First-principles data

Formula; Symmetry; Case; Functional; Remark; Result; experiment
AlRuCoZr; P42/mmc; -; r2SCAN meta-GGA; -; calculated band gap 0.00 eV; -
GaZn2IrNb2; C2/m; -; r2SCAN meta-GGA; -; net magnetic moment 0.00 μB/atom; -
Be2BaN2; I4/mcm; -; r2SCAN+rVV10; -; net magnetic moment 0.00 μB/atom; -
Na4RbCsO3; I4mm; -; HSE06 hybrid DFT; -; calculated band gap 3.38 eV; -
Li2Y3CuGe3; Amm2; -; DFT (PBEsol); -; volume 19.1 Å³/atom; -
Hf4Sb2O13; Ima2; -; r2SCANh; -; "calculated least direct gap 2.24 eV; calculated band gap with spin-orbit coupling 2.18 eV; density 9.33 g/cm³; energy above competing phases 33 meV/atom"; -
Tl4NaO2I; C2/c; -; HSE06 hybrid DFT; -; calculated band gap 1.43 eV; -
olivine-type Mn2SiS4; Pnma; -; r2SCAN meta-GGA; -; "largest atomic moment 4.34 μB; magnetisation 0.00 T; lead of parallel spins over the best other order -65 meV per magnetic atom"; -
Ba4Cu3ReO12; R-3m; -; DFT (PBEsol); -; formation energy -1.78 eV/atom; -
SnMgNa2; P63/mmc; -; DFT (PBE); -; "density 2.78 g/cm³; energy above competing phases -43 meV/atom; cohesive energy 1.92 eV/atom; states at Fermi level 0.03 per eV per atom"; -
Y(BH4)Br2; I222; gap: G0W0, wavelength: 589, thickness: 500; r2SCAN+rVV10 with independent particles and G0W0's gap, where absorption reaches 1 per μm; by direct transitions alone, 0.62 eV above the indirect gap; photon energy at which absorption reaches 1 per μm 6.43 eV; -
CaCu5-type Fe5Gd; -; -; r2SCAN meta-GGA; -; volume 15.1 Å³/atom; volume 14.36 Å³/atom (diffraction)
AuRbS; Pmma; -; HSE06 hybrid DFT; -; calculated least direct gap 2.26 eV; -
MnCsBr4; C2221; -; r2SCAN+U; the magnetic order is undecided; "largest atomic moment 4.01 μB; magnetisation 0.18 T; lead of parallel spins over the best other order 0.0 meV per magnetic atom"; -
Mn2Ti3Sb3O; P63/mcm; -; r2SCAN meta-GGA; -; formation energy -0.78 eV/atom; -
FeCrO3; R-3; -; PBE+U; -; calculated least direct gap 1.59 eV; FeCrO3 (alloy, R-3c): band gap 1.67 eV (diffuse reflectance at room temperature)
AgI8Br; C2; -; r2SCAN+rVV10; -; net magnetic moment 0.00 μB/atom; -
Ag2O; R-3m; -; DFT (PBE); -; net magnetic moment 0.14 μB/atom; -
Hg4O2BrF; P-1; -; r2SCAN meta-GGA; -; electronic permittivity by r2SCAN 6.22; -
VFe; Pm-3m; -; DFT (PBE); -; calculated band gap 0.00 eV; -
GaFeU; P-62m; -; r2SCAN meta-GGA; -; formation energy -0.13 eV/atom; -
FeBiBa2O6; R-3m; -; r2SCAN+U; -; "largest atomic moment 3.88 μB; magnetisation 0.00 T; size of the spin polarisation at Fermi level 0.0 %; lead of parallel spins over the best other order -167 meV per magnetic atom"; -
Cu2NaRbO4; Pmmn; -; r2SCAN+rVV10; -; volume 15.4 Å³/atom; -
CsClF4; Immm; gap: HSE06; the Bethe-Salpeter equation (on r2SCAN's bands, from HSE06's gap); -; photon energy of the first bright exciton (counted from HSE06's gap) 3.61 eV; -
NbTiSrRbO6; Cm; -; r2SCAN meta-GGA; -; "density 5.28 g/cm³; energy above competing phases 27 meV/atom; cohesive energy 6.13 eV/atom"; -
Mo2FeRbO8; P-3; -; r2SCAN+U; -; net magnetic moment 0.00 μB/atom; -
Ti2LiS4; P-3m1; -; r2SCAN meta-GGA; -; "density 3.10 g/cm³; energy above competing phases 22 meV/atom; cohesive energy 4.83 eV/atom; states at Fermi level 0.51 per eV per atom"; -
CrMnO3; Im-3; -; r2SCAN meta-GGA; -; net magnetic moment 0.90 μB/atom; -
AlBeRh; Pnma; -; r2SCAN meta-GGA; -; "density 6.26 g/cm³; energy above competing phases 248 meV/atom; cohesive energy 4.90 eV/atom; states at Fermi level 0.26 per eV per atom"; -
WZnO4; P3121; -; HSE06 hybrid DFT; -; calculated least direct gap 6.48 eV; -
CoRbGe2O6; P-31m; -; r2SCAN+rVV10; -; bulk modulus 82 GPa; -
Na2HfO3; C2/m; -; r2SCAN meta-GGA; -; volume 12.2 Å³/atom; -